TiMoSe2S2 [P-6m2], -1% biaxial strain in the (0001) plane by PBE+D3(BJ) => unit-cell edge length a 3.240 Å, cell parameter along the c axis 12.35 Å, density 5.410 g/cc, nearest-neighbor distance averaged over all atoms 2.468 Å, minimum first-shell distance around Se 2.516 Å, maximum first-shell bond length around selenium 2.516 Å
HfZrSiGeO8 [I-4m2] by PBE => unit-cell edge length a 6.714 Å, cell parameter along the c axis 6.164 Å, density 5.957 g/cc, nearest-neighbor distance averaged over all atoms 1.775 Å, minimum first-shell distance around O 1.647 Å, maximum first-shell bond length around oxygen 1.755 Å
CaC2-type BaO2, +3% uniaxial strain along [110] by PBE => hole effective mass (harmonic mean over directions) 2.749 m_e, energy relative to the unstrained structure 4.521 meV/atom, uniaxial normal stress (compression negative) 2.689 GPa
NaLiY2S4 [P-1], P-1 order by r²SCAN => density 3.257 g/cc, nearest-neighbor distance averaged over all atoms 2.661 Å, unit-cell edge length a 6.795 Å, unit-cell edge length b 7.836 Å, cell parameter along the c axis 7.885 Å
Nb3WCo12 [P4/mmm] by PBE => heat of formation -0.15 eV atom⁻¹
LiHfZr2 [Pmm2], at 4.5 GPa by PBEsol => unit-cell edge length a 2.977 Å, unit-cell edge length b 4.943 Å, cell parameter along the c axis 5.363 Å, density 7.740 g/cc, nearest-neighbor distance averaged over all atoms 2.977 Å, minimum first-shell distance around Hf 2.977 Å
WMoO6 [Pmn2_1], +2% biaxial strain in the (010) plane by r2SCAN+rVV10 => hole effective mass (harmonic mean over directions) 1.899 m_e, energy relative to the unstrained structure 8.665 meV/atom, average in-plane stress (tensile positive) 5.547 GPa
rhombohedral RbGeI3 [R3m], +3% biaxial strain in the (10-10) plane, other dimensions held by HSEsol => calculated minimum vertical band gap 0.920 eV
LuMn2Si2 [I4/mmm] by r²SCAN => net spin moment 0.89 μ_B/atom
Ba2ZrTiO6 [P4mm], -2% biaxial strain in the (001) plane by PBE => unit-cell edge length a 5.694 Å, cell parameter along the c axis 4.336 Å, density 6.021 g/cc, nearest-neighbor distance averaged over all atoms 2.134 Å, minimum first-shell distance around O 1.803 Å, maximum first-shell bond length around oxygen 2.236 Å
B2 YZn [Pm-3m], -2% biaxial strain in the (111) plane by r²SCAN => calculated VBM–CBM gap 0.00 eV [observed: unstrained YZn (Pm-3m): band gap 0 eV (a metal, no gap)]
Mg4V2O9 [P-3c1] by PBE => minimum optical phonon frequency ω_min at the Γ point (imaginary modes negative) 70.88 cm⁻¹
ScTaO4 [Cmmm] by GW (G0W0@PBE) => calculated minimum vertical band gap 4.040 eV
rock salt GaN [Fm-3m], +0.8% uniaxial strain along [111] by LDA => energy relative to the unstrained structure 0.952 meV/atom, uniaxial normal stress (compression negative) 4.176 GPa
W3GeSi5 [Imm2], +1.6% biaxial strain in the (001) plane, other dimensions held by PBE => nearest-neighbor distance averaged over all atoms 2.608 Å, minimum first-shell distance around Ge 2.642 Å, maximum first-shell bond length around germanium 2.726 Å
ScInN2 [Pna2_1] by r²SCAN => calculated VBM–CBM gap 2.39 eV
TaZr2N3 [I4/mmm], +4.5% uniaxial strain along [100] by PET-MAD-S 1.6 (machine-learned potential) => energy relative to the unstrained structure 17.17 meV/atom, uniaxial normal stress (compression negative) 10.39 GPa
C40 CrSi2, -1.2% uniaxial strain along [0001] by HSEsol => calculated VBM–CBM gap 1.34 eV [observed: unstrained CrSi2 (P6222): band gap 0.3 eV (approximate value)]
SnCdSe2 [R-3m] by PBE => V/N 25.8 Å^3/atom
CdSnO2Se [P4/mmm] by PBEsol => V/N 17.5 Å^3/atom
V5B2Si [I4/mcm], +1% biaxial strain in the (001) plane by r²SCAN => V/N 11.3 Å^3/atom [observed: unstrained V5B2Si (I4/mcm): volume 11.38 Å³/atom (diffraction)]
pyrite RuS2, on the lattice of NiS2 by AM05 => calculated VBM–CBM gap 0.44 eV [observed: unstrained RuS2 (Pa-3): band gap 1.3 eV (indirect)]
trirutile Ta2VO6 by PBE+U => maximum site-projected spin moment 2.610 μ_B
MoSTe, sheet, +1.5% biaxial strain in its plane by LDA (remark: doubtful) => E_vac − E_VBM 4.45 eV